formula  space group  system  theory  remark  result  experiment
Ta3TiC3  R3m, rhombohedral  (11-20) surface plane, 6.1 Å film  DFT-PBE  -  D(E) averaged from about 0.2 eV below to about 0.2 eV above EF 0.641 states/eV per atom  -
NiAs-type SnCu  P63/mmc  (11-20) surface, 4.1 Å film  DFT-PBEsol  -  D(E) averaged from about 0.2 eV below to about 0.2 eV above EF 0.535 states/eV per atom  -
Fe2P-type Pt2Ge  P-62m, hexagonal  (10-10) surface plane, 11.8 Å film  DFT-PBE  -  D(E) averaged from about 0.2 eV below to about 0.2 eV above EF 0.319 states/eV per atom  -
FeNi2  I4/mmm  (100) surface, 5.0 Å film  DFT (r2SCAN)  -  D(E) averaged from about 0.2 eV below to about 0.2 eV above EF 1.116 states/eV per atom; DOS spin polarization near EF -70.03 %; maximum local spin moment 3.103 μB  -
auricupride (Cu3Au)  -  (111) surface plane, 6.5 Å film  DFT (LDA)  doubtful: the k-mesh, or the interpolation on it, may be too coarse  D(E) averaged from about 0.2 eV below to about 0.2 eV above EF 0.469 states/eV per atom  -
AgPb  Pm-3m  (110) surface, 12.9 Å film  DFT (r2SCAN)  -  D(E) averaged from about 0.2 eV below to about 0.2 eV above EF 0.372 states/eV per atom  -
TiSnS2Se2  Cm  sheet, 1 layer  rev-vdW-DF2  -  D(E) averaged from about 0.2 eV below to about 0.2 eV above EF 0.211 states/eV per atom  -
WTaTi2N2  P4mm, tetragonal  (110) surface plane, 6.5 Å film  DFT-PBE  -  D(E) averaged from about 0.2 eV below to about 0.2 eV above EF 0.799 states/eV per atom  -
AuNa2  I4/mcm, tetragonal  (101) surface plane, 8.7 Å film  vdW-DF-cx  doubtful  D(E) averaged from about 0.2 eV below to about 0.2 eV above EF 0.297 states/eV per atom  -
IrPt  -  (010) film, about 8 Å thick, with Ni for the outermost Ir  DFT-PBEsol  -  D(E) averaged from about 0.2 eV below to about 0.2 eV above EF 1.431 states/eV per atom; DOS spin polarization near EF -3.05 %; maximum local spin moment 0.398 μB  -
Cu3Ni  Pmmm, orthorhombic  -  DFT-PBEsol  doubtful  D(E) averaged from about 0.2 eV below to about 0.2 eV above EF 0.537 states/eV per atom  -
Ti  -  (10-10)-cut slab, about 14 Å thick, with Nb for the outermost Ti  DFT-PBE  -  D(E) averaged from about 0.2 eV below to about 0.2 eV above EF 1.244 states/eV per atom; DOS spin polarization near EF 5.97 %; maximum local spin moment 0.111 μB  -
Bi2Ca  Cmcm, orthorhombic  -  DFT (LDA)  doubtful  D(E) averaged from about 0.2 eV below to about 0.2 eV above EF 0.402 states/eV per atom  -
InNi2Sc2  P4/mbm, tetragonal  (100) surface plane, 10.6 Å film  DFT-PBEsol  doubtful  D(E) averaged from about 0.2 eV below to about 0.2 eV above EF 0.650 states/eV per atom  -
Hf3As2S3  P-62m  (10-10) surface, 18.6 Å film  PW91  -  D(E) averaged from about 0.2 eV below to about 0.2 eV above EF 0.143 states/eV per atom  -
Heusler InCu2Lu  -  (110) surface plane, 9.3 Å film  PBE+D3  -  D(E) averaged from about 0.2 eV below to about 0.2 eV above EF 0.526 states/eV per atom  -
SnNbS4  P2/m, monoclinic  2D sheet, 2 layers  SCAN  -  D(E) averaged from about 0.2 eV below to about 0.2 eV above EF 0.416 states/eV per atom  -
rock-salt TiN  -  (001) surface plane, 19.1 Å film  DFT-PBE  -  D(E) averaged from about 0.2 eV below to about 0.2 eV above EF 0.417 states/eV per atom  -
NiCo  R-3m, rhombohedral  -  DFT-PBEsol  -  D(E) averaged from about 0.2 eV below to about 0.2 eV above EF 1.077 states/eV per atom; average band velocity magnitude at EF 3.468 10⁵ m/s; DOS spin polarization near EF -70.82 %; maximum local spin moment 1.683 μB  NiCo (alloy, Fm-3m): ordered moment 1.8 μB (for Co, neutron diffuse scattering)
NbSeTe  P-3m1, trigonal  2D sheet, 2 layers  rev-vdW-DF2  -  D(E) averaged from about 0.2 eV below to about 0.2 eV above EF 0.976 states/eV per atom  -
AlZr2  I4/mcm, tetragonal  -  DFT-PBE  -  D(E) averaged from about 0.2 eV below to about 0.2 eV above EF 1.141 states/eV per atom  -
CoRuSi2  P21, monoclinic  (001) surface plane, 9.1 Å film  DFT (LDA)  -  D(E) averaged from about 0.2 eV below to about 0.2 eV above EF 0.476 states/eV per atom  -
BiGa  P4/nmm, tetragonal  -  DFT-PBEsol  doubtful  D(E) averaged from about 0.2 eV below to about 0.2 eV above EF 0.243 states/eV per atom  -
Hf2Si  -  (101)-cut slab, about 10 Å thick, with Ge for the outermost Si  PW91+SOC  -  D(E) averaged from about 0.2 eV below to about 0.2 eV above EF 0.643 states/eV per atom  -
ordered FeS0.5Se0.5  P4mm, tetragonal  2D sheet, 2 layers  PBE+D3(BJ)  doubtful  D(E) averaged from about 0.2 eV below to about 0.2 eV above EF 0.613 states/eV per atom  -
GaInAsSb  R3m, rhombohedral  -  DFT-PBE  -  D(E) averaged from about 0.2 eV below to about 0.2 eV above EF 0.115 states/eV per atom  -
Sb  -  (0001) film, about 7 Å thick, with Sn for the outermost Sb  PW91  -  D(E) averaged from about 0.2 eV below to about 0.2 eV above EF 0.783 states/eV per atom  -
PtTaSi2  Pmn21, orthorhombic  -  DFT-PBE  -  D(E) averaged from about 0.2 eV below to about 0.2 eV above EF 0.649 states/eV per atom  -
Ni2YB2C  I4/mmm, tetragonal  -  DFT-PBE  -  D(E) averaged from about 0.2 eV below to about 0.2 eV above EF 0.480 states/eV per atom  -
BiPdHf  I4mm, tetragonal  (110) surface plane, 9.6 Å film  rev-vdW-DF2  -  D(E) averaged from about 0.2 eV below to about 0.2 eV above EF 0.594 states/eV per atom  -
1T-PtSe2  P-3m1  sheet, 3 layers  rev-vdW-DF2  doubtful  D(E) averaged from about 0.2 eV below to about 0.2 eV above EF 0.164 states/eV per atom  -
NbTa2C3  Immm, orthorhombic  (010) surface plane, 8.9 Å film  DFT (LDA)  doubtful  D(E) averaged from about 0.2 eV below to about 0.2 eV above EF 0.301 states/eV per atom  -